DFT results

At the DFT (PBEsol) level, ordered Sc0.5In0.5N [R-3m] (+1.2% biaxial strain in the (0001) plane) shows a volume of 12 Å³ per atom.
As measured, unstrained Re3B (Cmcm) has a volume of 12.21 Å³/atom (diffraction). According to DFT (PBE), Re3B [Cmcm] (-1% uniaxial strain along [100]) has a volume of 12 Å³ per atom.
According to PBE+U, Ba3Mn2O5 [Immm] has a volume of 18 Å³ per atom.
At the DFT (r2SCAN) level, SbNb2AsO10 [Pm] shows a volume of 13 Å³ per atom.
At the DFT (PBE) level, Cs2RbGaF6 [Fm-3m] shows a volume of 20 Å³ per atom.
Experiment gives PdTe2 (P-3m1) a volume of 23.90 Å³/atom (113 K, diffraction). At the PET-MAD-S 1.6 (machine-learned potential) level, PdTe2 [Pa-3] shows a volume of 25 Å³ per atom.
At the AM05 level, Bi7Sb [R3m] (+2% uniaxial strain along [0001]) shows a volume of 35 Å³ per atom.
At the MACE-MPA-0 (machine-learned potential) level, ordered Sn0.5Si0.5C [P3m1] shows a volume of 13 Å³ per atom.
According to DFT (r2SCAN), La5AgPb3 [P63/mcm] (+0.8% biaxial strain in the (10-10) plane) has a volume of 33 Å³ per atom.
At the PET-OMat-S (machine-learned potential) level, ordered In0.5Ga0.5N [P3m1] shows a volume of 14 Å³ per atom.
At the DFT (LDA) level, GeBiSbTe4 [I-4m2] shows a volume of 31 Å³ per atom.
According to DFT (PBEsol), Ge3N4 [P31c] (-1.5% biaxial strain in the (11-20) plane) has a volume of 12 Å³ per atom.
At the DFT (PBEsol) level, LiAgCS3 [Cc] shows a volume of 18 Å³ per atom.
At the PET-OMat-S (machine-learned potential) level, La4MnFe3Si4 [P-4m2] shows a volume of 20 Å³ per atom.
According to optB88-vdW, ordered Si0.5Ge0.5 [Cm] has a volume of 22 Å³ per atom.
At the r2SCAN+D3(BJ) level, ordered In0.75Ga0.25Se [P3m1] shows a volume of 28 Å³ per atom.
At the GFN1-xTB (tight binding) level, GeSi7 [Cmm2] (at 3 GPa) shows a volume of 23 Å³ per atom.
At the DFT (PBE) level, Si2CGe [R3m] (+3% biaxial strain in the (0001) plane) shows a volume of 17 Å³ per atom.
At the DFT (PBE) level, YScN2 [C2/m] shows a volume of 13 Å³ per atom.
At the DFT (PBEsol) level, WTiO4 [I-4m2] (at 10 GPa) shows a volume of 10 Å³ per atom.
According to DFT (PBE), LiScF4 [R-3m] (at 3 GPa) has a volume of 11 Å³ per atom.
At the PET-OMat-S (machine-learned potential) level, ordered Mg0.25Zn0.75O [P3m1] (+0.8% biaxial strain in the (0001) plane) shows a volume of 12 Å³ per atom.
At the DFT (PBEsol) level, Co3NiSi8 [C2/m] shows a volume of 13 Å³ per atom.
As measured, unstrained CoFe (Pm-3m) has a volume of 11.66 Å³/atom (diffraction). At the MACE-MPA-0 (machine-learned potential) level, CoFe [Cm] (+2.4% uniaxial strain along [100]) shows a volume of 12 Å³ per atom.